DFT results

tetragonal Pb5STe4 (No. 139), at 1 GPa
functional: GFN1-xTB (tight binding)
volume: 28 Å^3/atom

fluorite-type CoSi2 (No. 225), at 12 GPa
functional: PBEsol
volume: 12 Å^3/atom
observed: CoSi2 (Fm-3m) at ambient pressure: volume 12.87 Å³/atom (diffraction)